2H-SiC, -0.8% biaxial strain parallel to (0001) / DFT-r2SCAN / theoretical lowest direct bandgap 4.607 eV; vs experiment: unstrained SiC (cubic, F-43m): smallest direct gap 6.0 eV (300 K)
Ruddlesden-Popper TiSr2O4 [I4/mmm], under uniaxial strain of -0.5% in the [001] direction / DFT-PBEsol / theoretical lowest direct bandgap 2.115 eV
BeLiAs [P4/nmm] / HSE06@PBE / theoretical lowest direct bandgap 1.965 eV
bromellite (BeO), under an applied pressure of 10 GPa / DFT-PBEsol / theoretical lowest direct bandgap 7.971 eV; vs experiment: BeO (wurtzite, P63mc) at ambient pressure: band gap 10.6 eV
Ga2InN3 [P3m1], in the InAl2N3 lattice / WC / theoretical lowest direct bandgap 0.696 eV
CaSe [Fm-3m], in the PbSe lattice / DFT-r2SCAN / theoretical lowest direct bandgap 3.428 eV; vs experiment: unstrained CaSe (NaCl type, Fm-3m): smallest direct gap 4.9 eV (single crystal, 2 K, direct gap at X point)
K2S [Fm-3m] / PBE0 / theoretical lowest direct bandgap 4.340 eV
rhombohedral NbKO3 [R3m] / GW (G0W0@LDA) / theoretical lowest direct bandgap 4.505 eV
hexagonal ZnTe [P6_3mc], under uniaxial strain of +1.6% in the [0001] direction / DFT (LDA) / theoretical lowest direct bandgap 1.284 eV; vs experiment: ZnTe (P63mc): band gap 2.3 eV (nanostructure, micro-photoluminescence of single nanowires at room temperature)
AlBNP [P3m1] / HSE06@PBE / theoretical lowest direct bandgap 2.168 eV
ceria (CeO2) [Fm-3m], +0.75% biaxial strain in the (001) plane / DFT-PBEsol / theoretical lowest direct bandgap 2.006 eV; vs experiment: unstrained CeO2 (cubic fluorite, Fm-3m): smallest direct gap 3.27 eV (powder, UV-vis absorption)
GaAs / GW (G0W0@PBE) / theoretical lowest direct bandgap 1.313 eV; vs experiment: band gap 1.43 eV (zincblende)